compound; space group; system; theory; remark; highest zone-center phonon frequency [cm⁻¹]; experiment
tetragonal YCo2Ge2; I4/mmm; ε_biax = -1.5% in the (001) plane; DFT-PBEsol; without LO-TO splitting; 323; -
rhombohedral AuInO2; R-3m; -; DFT (r2SCAN); without LO-TO splitting; 642; -
rhombohedral LaAu2Al; R-3m; -; DFT (r2SCAN); without LO-TO splitting; 265; -
cubic LiNbIrGa; F-43m; -; DFT-PBEsol; without LO-TO splitting; 430; -
monoclinic PbCdSn2Te4; P2/m; -; MACE-MPA-0 (machine-learned potential); without LO-TO splitting; 112; -
tetragonal ScNbMoGa; P4mm; -; optB88-vdW; without LO-TO splitting; 260; -
orthorhombic Hf2Co3Al; Cmmm; -; DFT (r2SCAN); without LO-TO splitting; 308; -
c-BAs; -; under 6 GPa; DFT (r2SCAN); without LO-TO splitting; 725; BAs (zinc blende, F-43m) at ambient pressure: highest zone-centre phonon 697.7 cm⁻¹ (single crystal, Raman spectroscopy)
tetragonal Cu3Sn; I4/mmm; -; PET-MAD-S 1.6 (machine-learned potential); without LO-TO splitting; 200; -
tetragonal LaTiRh2Zn; I-4m2; in the unit cell of LaTiPt2Zn; DFT-PBEsol; without LO-TO splitting; 231; -
PdNiSn2; P4/mmm; -; PET-OMat-S (machine-learned potential); without LO-TO splitting; 150; -
BiTe2; C2/m; -; DFT-PBEsol; without LO-TO splitting; 135; -
Ti2Ag; I4/mmm; -2% uniaxial strain along [100]; DFT (r2SCAN); without LO-TO splitting; 294; -
Pt2Se3Te; P3m1; -; optPBE-vdW; without LO-TO splitting; 205; -
trigonal CsAg5Bi2; P3m1; -; PET-MAD-S 1.6 (machine-learned potential); without LO-TO splitting; 148; -
hexagonal Ba2Zn2SiPb; P-6m2; +0.75% shear deformation between [1-100] and [11-20]; PET-OMat-S (machine-learned potential); without LO-TO splitting; 203; -
tetragonal Ti2Ni; I4/mmm; ε_biax = +1.2% in the (001) plane; hybrid DFT (HSE06); without LO-TO splitting; 333; -
tetragonal LaSc2In3; P4/mmm; in the unit cell of LaY2In3; DFT (r2SCAN); without LO-TO splitting; 164; -
Pb2Ge3; C2/m; -; DFT-PBEsol; without LO-TO splitting; 248; -
double perovskite MgLa2GeO6; -; +3% axial strain along [11-20] at fixed cross-section; DFT (r2SCAN); without LO-TO splitting; 692; -
D022 TaPd3; I4/mmm; +1.2% [100] uniaxial strain; DFT (r2SCAN); without LO-TO splitting; 213; -
rhombohedral TiNbC2; R3m; -; DFT (r2SCAN); without LO-TO splitting; 711; -
monoclinic ordered Cs0.5Rb0.5BiS2; C2; +2.4% shear deformation between [100] and [010]; DFT (r2SCAN); without LO-TO splitting; 305; -
tetragonal Lu4Au3Li; P4/mmm; in the unit cell of Y4Au3Li; PET-OMat-S (machine-learned potential); without LO-TO splitting; 276; -
D022 Pd3In; -; under 7.5 GPa; optB88-vdW; without LO-TO splitting; 214; -
orthorhombic ordered CsFe2Se1.5S0.5; Amm2; -; DFT-PBEsol; without LO-TO splitting; 392; -
trigonal ordered Mg0.25Zn0.75S0.75Te0.25; P3m1; -; DFT-PBEsol; without LO-TO splitting; 385; -
Zr3CoZn2; P4/mmm; -; DFT (r2SCAN); "not the ground state; doubtful; without LO-TO splitting"; 221; -
tetragonal YRh3P; I4mm; -; DFT-PBEsol; without LO-TO splitting; 470; -
trigonal Co2GaGe2; P-3m1; -; DFT-PBEsol; without LO-TO splitting; 307; -
rhombohedral LuScAsTe; R3m; -; PET-OMat-S (machine-learned potential); without LO-TO splitting; 232; -
rhombohedral Hf2Ti2Ru; R-3m; -; DFT-PBEsol; without LO-TO splitting; 239; -